First-principles data

When Sb₄Se₃S₃ (space group No. 26) is calculated with r²SCAN+rVV10 (remark: without LO-TO splitting), the highest-frequency Γ mode without LO–TO splitting is 312 cm-1.
We ran r²SCAN+rVV10 on Laves phase KBi₂ (remark: without LO-TO splitting) and found that its highest-frequency Γ mode without LO–TO splitting is 100 cm-1.
When TbNiIn (space group No. 189) is calculated with r2SCAN meta-GGA (remark: without LO-TO splitting), the highest-frequency Γ mode without LO–TO splitting is 198 cm-1.
When CdBeTe₂ (space group No. 33) is calculated with r²SCAN+rVV10 (remark: without LO-TO splitting), the highest-frequency Γ mode without LO–TO splitting is 456 cm-1.
When LiTl3F6 (space group Fm-3m) is calculated with r2SCAN meta-GGA (remark: without LO-TO splitting), the highest-frequency Γ mode without LO–TO splitting is 468 cm-1.
We ran r2SCAN meta-GGA on GeIrTe (space group No. 14) (remark: without LO-TO splitting) and found that its highest-frequency Γ mode without LO–TO splitting is 293 cm-1.
When Cu₃(SeO₃)₂Br₂ (space group No. 12) is calculated with r²SCAN+rVV10 (remark: without LO-TO splitting), the highest-frequency Γ mode without LO–TO splitting is 832 cm-1.
We ran r2SCAN meta-GGA on monoclinic Bi₄Ti₃O₁₂ (remark: without LO-TO splitting) and found that its highest-frequency Γ mode without LO–TO splitting is 852 cm-1.
When K2BiMoO4(PO4) (space group Ibca) is calculated with r2SCAN meta-GGA (remark: without LO-TO splitting), the highest-frequency Γ mode without LO–TO splitting is 1120 cm-1.
When Sr2ScAlSe5 (space group Cmc21) is calculated with r²SCAN+rVV10 (remark: without LO-TO splitting), the highest-frequency Γ mode without LO–TO splitting is 429 cm-1.
We ran r²SCAN+rVV10 on AlSiAsSe (space group P3m1) (remark: without LO-TO splitting) and found that its highest-frequency Γ mode without LO–TO splitting is 500 cm-1.
When LaCu₂ (space group No. 191) is calculated with r2SCAN meta-GGA (remark: without LO-TO splitting), the highest-frequency Γ mode without LO–TO splitting is 183 cm-1.
When Cs₃CeF₆ (space group No. 225) is calculated with r²SCAN+U (remark: has imaginary modes; without LO-TO splitting), the highest-frequency Γ mode without LO–TO splitting is 472 cm-1.
When Sr₂CoGe₂O₇ (space group No. 113) is calculated with r²SCAN+U (remark: without LO-TO splitting), the highest-frequency Γ mode without LO–TO splitting is 852 cm-1.
We ran r2SCAN meta-GGA on 4H-SiC (space group No. 186) (remark: without LO-TO splitting) and found that its highest-frequency Γ mode without LO–TO splitting is 929 cm-1. In the lab, SiC (3C (zinc blende), F-43m) shows a highest zone-centre phonon of 797.5 cm⁻¹ (292 K, FTIR reflectance).
When NbO (space group Pm-3m) is calculated with r2SCAN meta-GGA (remark: without LO-TO splitting), the highest-frequency Γ mode without LO–TO splitting is 495 cm-1.